DFT results

Crystal; Symmetry; Theory; Average volume per atom [Å3/atom]; experimental value
NiMg4Ca7O12; P3m1; PBE0; 12; -
W4LaO12; Im-3m; DFT (PBEsol); 13; -
RhNiMg4; I422; r2SCAN+rVV10; 17; -
wurtzite-derived Zn2SbN3; Cmc21; HSE06 hybrid DFT; 13; -
YB3O6; C2/c; r2SCAN+rVV10; 9; -
UY5N6; C2/m; DFT (PBEsol); 14; -
AuSi; Pnma; r2SCAN+rVV10; 19; -
Pd5GeSb; P63cm; r2SCAN+rVV10; 16; -
Tb3Ni4As4; Immm; r2SCAN meta-GGA; 17; -
LaGa28Al3O48; P1; r2SCANh; 11; -
mu-Fe7Mo6; -; DFT (PBEsol); 12; -
Zr2ReIn; Fm-3m; r2SCAN meta-GGA; 20; -
ordered Ba0.5Ca0.5Ga2O4; Imm2; r2SCAN meta-GGA; 14; volume 14.01 Å³/atom (293 K, diffraction)
InBa2; Pnma; r2SCAN+rVV10; 43; -
NiWO4; P2/c; r2SCAN meta-GGA; 11; volume 10.65 Å³/atom (diffraction)
Y2CaO4; Fd-3m; r2SCAN+rVV10; 16; -